HSE run on Tl4BaTe3 (I4/mcm) finished: calculated minimum vertical gap between the valence and conduction bands = 0.97 eV, calculated Eg (with SOC) = 0.47 eV
HSE run on CsPbP (P63mc, No. 186) finished: calculated minimum vertical gap between the valence and conduction bands = 0.98 eV
HSE run on Ag2ZnGeTe4 (I-4, No. 82) finished: calculated minimum vertical gap between the valence and conduction bands = 0.86 eV
HSE06+D3 run on ZrTaN3 (R-3, No. 148) finished: calculated minimum vertical gap between the valence and conduction bands = 2.76 eV, ρ_calc = 8.84 g/cc
HSE run on rutile (TiO2) finished: calculated minimum vertical gap between the valence and conduction bands = 3.39 eV [experiment: smallest direct gap = 3.2 eV (rutile)]
HSE run on Sr3NdF9 (P4mm, No. 99) (remark: 4f levels left out) finished: calculated minimum vertical gap between the valence and conduction bands = 7.48 eV, calculated Eg (with SOC) = 7.41 eV
HSE run on Fe3RuS8 (P2/m, No. 10) finished: calculated minimum vertical gap between the valence and conduction bands = 2.70 eV, calculated Eg (with SOC) = 2.13 eV
HSE run on GeB2O5 (P1, No. 1) finished: calculated minimum vertical gap between the valence and conduction bands = 6.83 eV, calculated Eg (with SOC) = 6.81 eV, ρ_calc = 2.28 g/cc, formation energy ΔEcp relative to the most competing phases = 49 meV atom⁻¹
HSE06+D3 run on β-TeO2 (Pbca, No. 61) finished: calculated minimum vertical gap between the valence and conduction bands = 3.34 eV, ρ_calc = 5.89 g/cc, formation energy ΔEcp relative to the most competing phases = -62 meV atom⁻¹ [experiment: optical gap = 3.7 eV (optical absorption), density = 5.9 g/cm³ (orthorhombic, 298 K)]
HSE run on LiAgCdSnSe4 (Pc, No. 7) finished: calculated minimum vertical gap between the valence and conduction bands = 1.74 eV
HSE run on KSmO2 (I41/amd, No. 141) (remark: 4f levels left out) finished: calculated minimum vertical gap between the valence and conduction bands = 4.57 eV
HSE run on ZnInGaSnO6 (R3, No. 146) finished: calculated minimum vertical gap between the valence and conduction bands = 3.31 eV, ρ_calc = 6.93 g/cc, formation energy ΔEcp relative to the most competing phases = 86 meV atom⁻¹
HSE run on SnNb2Te4 (P21/c, No. 14) finished: calculated minimum vertical gap between the valence and conduction bands = 0.21 eV
HSE run on W2SeS3 (P-6m2, No. 187) finished: calculated minimum vertical gap between the valence and conduction bands = 1.42 eV
r²SCAN run on PbV2O7 (Pa-3, No. 205) finished: calculated minimum vertical gap between the valence and conduction bands = 2.33 eV
HSE run on Cu2HgTiS4 (P-42m, No. 111) finished: calculated minimum vertical gap between the valence and conduction bands = 2.29 eV
r²SCAN run on La3Ti2Ge4N11 (P42bc, No. 106) finished: calculated minimum vertical gap between the valence and conduction bands = 3.06 eV
r²SCAN run on rock-salt RbH finished: calculated minimum vertical gap between the valence and conduction bands = 3.32 eV [experiment: band gap = 4.91 eV (powder, optical transmission)]
HSE run on LiAg2SbS4 (Pmn21, No. 31) finished: calculated minimum vertical gap between the valence and conduction bands = 1.72 eV
HSEsol run on corundum-type Rh2O3 finished: calculated minimum vertical gap between the valence and conduction bands = 2.73 eV, ρ_calc = 8.30 g/cc, formation energy ΔEcp relative to the most competing phases = -147 meV atom⁻¹ [experiment: density = 8.2 g/cm³ (hexagonal, 298 K); Rh2O3 (III, Pbca): band gap = 1.2 eV]
HSE run on Y4Bi3O6F9 (Pc, No. 7) finished: calculated minimum vertical gap between the valence and conduction bands = 4.67 eV
HSE run on CuPt-ordered In2AsP finished: calculated minimum vertical gap between the valence and conduction bands = 0.77 eV, ρ_calc = 5.15 g/cc, formation energy ΔEcp relative to the most competing phases = 8 meV atom⁻¹
HSE run on CeSbNTe2 (R-3m) finished: calculated minimum vertical gap between the valence and conduction bands = 0.74 eV
r2SCAN+rVV10 run on Ag2Mg2CdSe4 (R-3m, No. 166) finished: calculated minimum vertical gap between the valence and conduction bands = 1.09 eV